DFT results

In experiments on ZrSiO4 (I41/amd), the volume is 10.94 Å³/atom (diffraction). With rigid-ion Morse (force field), we obtain for ZrSiO4 (P-421m) a volume of 10.5 Å³/atom.